formula & symmetry & system & functional & volume [Å³/atom] & measured \\
\hline
NaFeO$_3$ & R$\bar{3}$ & - & HSE06 hybrid DFT & 11.1 & - \\
CdGa$_7$ & Fm$\bar{3}$m & - & GGA-PBEsol & 18.2 & - \\
Hf$_2$ZrTiSi$_4$ & Pm & - & GGA-PBEsol & 16.3 & - \\
InB3N2P2 & Pmm2 & - & r2SCAN+rVV10 & 14.1 & - \\
Cs$_2$UO$_4$ (caesium uranate) & I4/mmm & - & optB88-vdW & 20.6 & - \\
Rh2CoAl4 & P4/mmm & - & r2SCAN-L & 14.1 & - \\
D022 NbPd$_3$ & - & (110) plane strained biaxially by -1.5% & r2SCAN meta-GGA & 15.0 & unstrained NbPd3 (I4/mmm): volume 14.90 Å³/atom (diffraction) \\
LuAgMo$_2$O$_8$ & P$\bar{3}$m1 & - & HSE06 hybrid DFT & 16.9 & - \\
Lu$_2$C & R$\bar{3}$m & - & HISS & 20.9 & - \\
Ag$_4$Ge$_2$S$_4$TeSe & Cm & (001) plane strained biaxially by +1% & r2SCAN meta-GGA & 24.6 & - \\
SrAu$_2$ & P6/mmm & - & OFR2 & 24.8 & SrAu2 (Imma): volume 24.15 Å³/atom (diffraction) \\
orthorhombic barium silicide & - & - & HSE06 hybrid DFT & 29.2 & volume 29.03 Å³/atom (diffraction) \\
NbNi$_2$Al$_8$ & Immm & (100) plane strained biaxially by +4.5% & r2SCAN meta-GGA & 15.5 & - \\
rutile tungsten(IV) oxide & P4$_2$/mnm & - & optB88-vdW & 11.3 & WO2 (P21/c): volume 11.09 Å³/atom (diffraction) \\
CSe$_2$ (carbon diselenide) & Pa$\bar{3}$ & 2 GPa & HSE06+D3 & 26.5 & - \\
GaAl$_2$B$_2$Sb$_5$ & R3m & ordered, space group R3m, 10% unlike pairs & PET-OMAD-S (machine-learned potential) & 24.2 & - \\
AuNiP & P4/nmm & - & TM & 13.9 & - \\
Mn$_2$Co$_3$Zn & P$\bar{3}$m1 & - & SOGGA & 10.9 & - \\
AgPd$_2$Zn & Fm$\bar{3}$m & input structure in space group I4/mmm & HSE06 hybrid DFT & 15.3 & - \\
RbKH$_2$I$_4$ & I422 & - & r2SCAN meta-GGA & 36.5 & - \\
C$_{10}$H$_{11}$NTe & P$\bar{1}$ & 1 GPa & rVV10 & 9.8 & C10H11NTe (P-1) at ambient pressure: volume 11.24 Å³/atom (294 K, diffraction) \\
ZrWO$_4$ & I4$_1$/amd & - & GGA-PBEsol & 10.3 & - \\
CS2 & Cmce & - & BEEF-vdW & 31.6 & - \\
GaAlNSb & Pm & - & GGA-PBEsol & 18.1 & - \\
ZrFeRu$_4$ & F$\bar{4}$3m & - & GAM & 15.9 & - \\
NpAs & Fm-3m & - & DFT-LDA & 22.7 & volume 24.67 Å³/atom (diffraction) \\
MgSc2Rh & P4/mmm & - & GGA-PBEsol & 19.6 & - \\
HfZrTaO$_6$ & Cmmm & - & GGA-PBEsol & 10.5 & - \\
Ca$_2$La$_2$CuAgO$_8$ & Amm2 & - & MACE-MPA-0 (machine-learned potential) & 13.6 & - \\
HgIn$_4$As$_4$Te & R3m & - & r2SCAN meta-GGA & 29.8 & - \\
stannite copper cadmium germanium selenide & - & (001) plane strained biaxially by -1% & GGA-PBEsol & 22.5 & - \\
Zr4Pd4Cu4Ga2AlIn & I-42m & - & r2SCAN meta-GGA & 16.1 & - \\